Computed values

PET-OMAD-S+D3(BJ) (machine-learned potential) run on LiC (Immm), (001) plane strained biaxially by -0.8% finished: atomic volume = 10.7 A^3/atom [measured: unstrained LiC (Immm): volume = 11.99 Å³/atom (diffraction)]
GW (G0W0@PBE) run on cubic HgF2, uniaxial [111] strain of -2.4% finished: computed band gap E_g = 2.57 eV
LDA run on InScN2 (P3m1) finished: formation energy from the elements = -1.06 eV/atom
PBEsol run on Cs2IBr (P4/mmm) finished: computed band gap E_g = 3.87 eV
PBEsol run on Mo2GeSi3 (P4mm) finished: min. optical phonon freq. at Γ (imag. as negative) = 164.7 1/cm, phonon resistivity ρ_ph perpendicular to c at T = 300 K = 18.80 μΩ-cm, c-axis resistivity due to electron-phonon scattering at 300 K = 13.22 μΩ-cm, dimensionless electron–phonon coupling λ_el-ph = 0.092, electronic mean free path ℓ at 300 K = 33.51 nm
PBE run on rock-salt BaSe, (001) plane strained biaxially by +0.75% finished: atomic volume = 37.6 A^3/atom [measured: unstrained BaSe (Fm-3m): volume = 35.94 Å³/atom (diffraction)]
WC run on zinc-blende ZnS (F-43m), at 3 GPa finished: atomic volume = 18.6 A^3/atom [measured: ZnS (F-43m) at ambient pressure: volume = 19.78 Å³/atom (diffraction)]
rev-vdW-DF2 run on rutile SnO2, at 4 gigapascals finished: computed E_g (direct) = 0.612 eV [measured: SnO2 (rutile, P42/mnm) at ambient pressure: band gap = 3.7 eV (0 K)]
SCAN run on InP finished: atomic volume = 25.5 A^3/atom [measured: volume = 25.03 Å³/atom (diffraction)]
HSE06@PBE run on beta-Ga2O3 (C2/m) finished: computed band gap E_g = 3.99 eV [measured: band gap = 4.9 eV (bulk)]
PBEsol run on InAlN2 (R3m), using the GaAlN2 cell parameters finished: nearest-neighbor distance averaged over all atoms = 1.852 angstrom, mean In-site bond distance (CN = 4) = 2.010 angstrom
BLYP run on Pt (Fm-3m) finished: Debye temperature from elastic wave velocities = 169.2 K [measured: Debye temperature = 240 K (fcc)]
PBEsol run on GaAlN2 (R-3m), (11-20) plane strained biaxially by -1% finished: polycrystalline shear modulus in the Voigt-Reuss-Hill approximation = 189.0 GPa, E_Hill = 458.3 GPa, E(ε) − E(0) = 3.653 meV atom⁻¹, average of the two in-plane principal stresses (tension taken as positive) = -6.241 GPa, Poisson's ratio (Voigt–Reuss–Hill average) = 0.212
LDA run on NaLi3S2 (Pn-3m) finished: mixing energy relative to Li2S and Na2S in the Fm-3m structure = 63.51 meV atom⁻¹
LDA run on KTaO3 (Pm-3m), at 20 gigapascals finished: atomic volume = 11.4 A^3/atom [measured: KTaO3 (Pm-3m) at ambient pressure: volume = 12.69 Å³/atom (298 K, diffraction)]
PBEsol run on KLiSe (P4/nmm), (110) plane strained biaxially by -0.75% finished: cell length a = 4.450 angstrom, c-axis length = 7.133 angstrom, mass density = 2.940 g/cm3, nearest-neighbor distance averaged over all atoms = 2.845 angstrom, minimum first-shell distance around K = 3.288 angstrom, maximum distance from K to its first-shell neighbors = 3.328 angstrom [measured: unstrained KLiSe (P4/nmm): a = 4.517, c = 7.241 Å (diffraction)]
PET-OMAD-S (machine-learned potential) run on TiV2B6 (R-3m) finished: atomic volume = 7.9 A^3/atom
LDA run on AlBN2 (R3m), +3% biaxial strain in the (0001) plane finished: hole conductivity effective mass (directional harmonic mean) = 0.801 m_e, E(ε) − E(0) = 25.80 meV atom⁻¹, average of the two in-plane principal stresses (tension taken as positive) = 16.49 GPa
PBEsol run on Be (P63/mmc) finished: polycrystalline shear modulus in the Voigt-Reuss-Hill approximation = 158.4 GPa, E_Hill = 333.6 GPa, elastic constant C11 = 317.8 GPa, elastic constant C12 = 31.41 GPa, elastic constant C13 = 10.43 GPa, elastic constant C33 = 380.2 GPa [measured: shear modulus = 138 GPa (polycrystal, structural-grade sheet), Young's modulus = 289 GPa (I-70A commercial grade), C11 = 292 GPa (hexagonal, single crystal, 298 K, adiabatic), C12 = 26.7 GPa (single crystal, 298 K, adiabatic), C13 = 14 GPa (hcp, single crystal), C33 = 349 GPa (hcp, 298 K)]
MACE-MPA-0+D3(BJ) (machine-learned potential) run on orthorhombic SiS2 (Ibam), (100) plane strained biaxially by -2.4% finished: E(ε) − E(0) = 6.341 meV atom⁻¹, average of the two in-plane principal stresses (tension taken as positive) = -1.750 GPa
rigid-ion Morse (force field) run on Li2O (Fm-3m), -2% biaxial strain in the (001) plane finished: atomic volume = 8.1 A^3/atom [measured: unstrained Li2O (Fm-3m): volume = 8.23 Å³/atom (diffraction)]
PBEsol run on Nb2RuCu (I4/mmm) finished: density of electronic states g(E) within roughly 0.2 eV on either side of the Fermi level = 0.766 states/eV per atom, average v_F = 4.533 10⁵ m/s, polycrystalline shear modulus in the Voigt-Reuss-Hill approximation = 47.23 GPa, E_Hill = 132.1 GPa, elastic constant C11 = 232.8 GPa, elastic constant C12 = 224.0 GPa
r2SCAN+SOC run on WMoNSi (Pmm2) finished: atomic volume = 12.8 A^3/atom
GW (G0W0@PBE) run on stishovite (SiO2) (P42/mnm), at 4 GPa finished: computed E_g (direct) = 8.185 eV [measured: SiO2 (P42/mnm) at ambient pressure: optical gap = 8.75 eV (single crystal, 290 K, optical absorption threshold)]